First-principles data

Q: What does HSEsol give for Hg₃Cs₂S₄ (Ibam)?
A: The ΔH_f is -0.71 eV per atom.

Q: What does vdW-DF-cx give for monoclinic cupric fluoride?
A: The ΔH_f is -1.52 eV per atom.
When it is measured, the formation enthalpy is -539 kJ/mol (298 K).

Task: estimate the MS2 result for cubic vanadium(II) oxide.
Answer: ΔH_f -2.15 eV per atom
In the lab, it shows a formation enthalpy of -432 kJ/mol (298 K).

Q: What does DFT-r2SCAN give for orthorhombic dibarium silicate?
A: The ΔH_f is -3.26 eV per atom.
Experimentally, Ba2SiO4 (Pnma) has a formation enthalpy of -544.8 kcal/mol.

Q: What does HSE06+D3 give for tetragonal AuCsBr₃ perovskite?
A: The ΔH_f is -0.96 eV per atom.

Task: estimate the vdW-DF2 result for beta-gallium monosulfide.
Answer: ΔH_f -0.69 eV per atom
As measured, it has a formation enthalpy of -46.4 kcal/mol (298 K, combustion calorimetry).

Task: estimate the DFT-PBE result for TaPbSe₂ (P6̄m2).
Answer: ΔH_f -0.66 eV per atom

Q: What does PBE+D3 give for Bi2Ga4O9 (Pbam)?
A: The ΔH_f is -1.69 eV per atom.

Task: estimate the RPBE result for La₄Ni₃O₁₀ (La-4310) (Cmce).
Answer: ΔH_f -2.17 eV per atom

Task: estimate the r2SCAN+D4 result for wurtzite-derived Zn₂PN₃.
Answer: ΔH_f -0.61 eV per atom

Q: What does MS2 give for LiN3 (C2/m)?
A: The ΔH_f is -0.05 eV per atom.
When it is measured, the formation enthalpy is 10.8 kJ/mol (298 K).

Task: estimate the HSE06+D3 result for zircon-type erbium orthophosphate.
Answer: ΔH_f -3.28 eV per atom
In experiments on it, the formation enthalpy is -1985 kJ/mol (powder, 298 K, oxide-melt drop solution calorimetry).

Task: estimate the HSE06+D3 result for Zr₂Ba₃S₇ (P4₂/mnm).
Answer: ΔH_f -2.19 eV per atom

Task: estimate the optB88-vdW result for bixbyite lanthanum(III) oxide.
Answer: ΔH_f -3.69 eV per atom
In experiments on La2O3 (A-type hexagonal, P-3m1), the formation enthalpy is -1793.7 kJ/mol.

Q: What does HSE06+D3 give for alpha-Sr3(PO4)2 (R-3m)?
A: The ΔH_f is -3.14 eV per atom.
Measurements on it find a formation enthalpy of -985.4 kcal/mol (298 K).

Q: What does vdW-DF2 give for Bi6Cu3S10I (Pnma) (remark: it relaxed far from the starting structure)?
A: The ΔH_f is -0.39 eV per atom.